1. magnesium zinc telluride (MgZn2Te3) [P3m1, #156], (11-20)-oriented surface, 8.7 Å film: PBE+D3(BJ) E_vac − E_VBM 5.39 eV
2. platinum sulfide (PtS2) [P-3m1, #164], sheet, 2 layers: rev-vdW-DF2 cleaving energy 0.43 J m-2
3. yttrium tantalum oxide (YTaO4) [P21, #4], (100)-oriented surface, 10.2 Å film: r2SCAN surface energy 1.27 J m-2
4. tetragonal BaFe2As2 [I4/mmm]: PBEsol cell volume per atom 19.0 A^3/atom [experiment: volume 20.43 Å³/atom (293 K, diffraction)]
5. Sc2SeS2, sheet: HSE06 calculated bandgap energy 2.22 eV
6. ordered Sc0.875Al0.125N [C2/m, #12], neutral nitrogen vacancy (site 2 of 4), 32-atom cell, from the pure elements: PBEsol (remark: doubtful) formation energy 3.18 eV
7. Ga5P2As3 [R3m], (11-20) surface, 3.9 Å film: r2SCAN surface energy 0.60 J m-2
8. lutetium aluminum oxide (LuAlO3) [R3c, #161], (11-20)-oriented surface, 5.2 Å film: PBE electron affinity (EA) 2.70 eV
9. magnesium scandium sulfide (MgSc2S4) [I41/amd, #141], titanium at the scandium position, 1 in 8: MACE-MPA-0 (machine-learned potential) substitutional energy 1.63 eV
10. Mg2CdZnO4 [P3m1]: MACE-MPA-0+D3(BJ) (machine-learned potential) (remark: without LO-TO splitting) ω_max(Γ) 595 1/cm
11. (001)-oriented SnOS surface [P213, #198], 11.5 Å film: HSE06@PBE electron affinity (EA) 5.02 eV
12. (010)-oriented Ge2Sb2Te5 surface [Cm, #8], 9.0 Å film: HSE06 E_vac − E_VBM 4.83 eV
13. FeB-type HfSi [Pnma], (100) surface, 3.5 Å film: rVV10 near-Fermi-level density of states (DOS, window half-width ≈ 0.2 eV) 0.887 states/eV per atom
14. (110)-oriented L21 NbFe2Al surface, 6.3 Å film: r2SCAN (remark: doubtful: it includes the strain energy of another functional's geometry) surface energy 3.01 J m-2
15. titanium oxide (TiO2) [P3221, #154], (10-11)-oriented surface, 3.9 Å film: HSE06 E_vac − E_VBM 8.52 eV [experiment: TiO2 (phase not stated): ionisation energy 7.3 eV]
16. hexagonal La2O3: PBE unit-cell edge length a 3.944 Å, c lattice constant 6.192 Å, mass density 6.487 g/cc, mean nearest-neighbour distance 2.446 Å, shortest interatomic distance 2.372 Å [experiment: a = 3.937, c = 6.13 Å (hexagonal), density 6.51 g/cm³ (theoretical full density)]
17. (001)-oriented orthorhombic CrB surface, 8.7 Å film: r2SCAN (remark: doubtful) work function 4.91 eV [experiment: CrB (Cmcm): work function 3 eV (thermionic emission)]
18. Sn3Se2Te [P-3m1, #164], antimony at the tellurium position, 1 in 4: PBEsol unit-cell edge length a 4.240 Å, c lattice constant 10.60 Å, avg. dopant–NN distance (6 neighbors) 3.044 Å, ΔV/V (per-atom volumes) -0.842 %
19. (001)-oriented FeB-type TiSi surface [Pnma, #62], 4.9 Å film: PBE (remark: doubtful: it includes the strain energy of another functional's geometry) surface energy 2.36 J m-2
20. iridium platinum silicide (IrPtSi2) [P21/m, #11], (010)-oriented surface, 3.6 Å film: PBEsol work function 4.73 eV
21. MgCd2Zn3O6 [Cm], neutral Cd vacancy (site 1 of 2), 36-atom cell: PBE net magnetic moment of the simulation cell (spin only) 2 μ_B, largest single-site spin moment (m_max) 0.300 μ_B
22. CaSiGe [R3m]: r2SCAN unit-cell edge length a 3.901 Å, c lattice constant 15.80 Å, mass density 3.368 g/cc, mean nearest-neighbour distance 2.680 Å, shortest interatomic distance 2.475 Å
23. calcium platinum oxide (CaPtO3) [Cmcm, #63], neutral oxygen vacancy (4-fold site), 30-atom cell, from the pure elements: MACE-MPA-0 (machine-learned potential) formation energy 2.96 eV
24. tantalum oxide (Ta2O5) [Cmmm, #65], (010)-oriented surface, 6.5 Å film: BLYP calculated bandgap energy 1.85 eV [experiment: Ta2O5 (phase not stated): band gap 4.0 eV (n-type)]
25. (010)-oriented HfTa2ZrNbC5 surface [Imm2, #44], 4.5 Å film: PBEsol surface energy 2.00 J m-2
26. titanium cobalt silicide (TiCoSi) [Pnma, #62], (001)-oriented surface, 10.2 Å film: PBE calculated bandgap energy 0.00 eV
27. BaSnS2 [P21/c], (010) surface, 12.1 Å film: HSE06@PBE E_vac − E_VBM 4.29 eV
28. Ge2InSbTe5 [P3m1], neutral Sb-on-Te antisite (site 5 of 5), 36-atom cell, from the pure elements: rVV10 formation energy 0.63 eV
29. WMoSSe3 [P3m1, #156], neutral tungsten vacancy, 24-atom cell, from the pure elements: PBE+D3(BJ) formation energy 5.32 eV
30. K2Be2AsP [P-6m2, #187], germanium at the arsenic position, 1 in 4: LDA (remark: doubtful: the moment doesn't fit the electron count, so bands are partly filled on this k-mesh) net magnetic moment of the simulation cell (spin only) 0.556 μ_B, largest single-site spin moment (m_max) 0.175 μ_B
31. wurtzite ZnSe [P63mc], (11-20) surface, 7.9 Å film: PBE0@PBE E_vac − E_VBM 6.92 eV [experiment: ZnSe (F-43m): ionisation energy 6.82 eV (vacuum-cleaved surface)]
32. (100)-oriented beta-NaFeO2-type ZnGeN2 surface, 13.8 Å film: HSE06@PBE E_vac − E_VBM 6.43 eV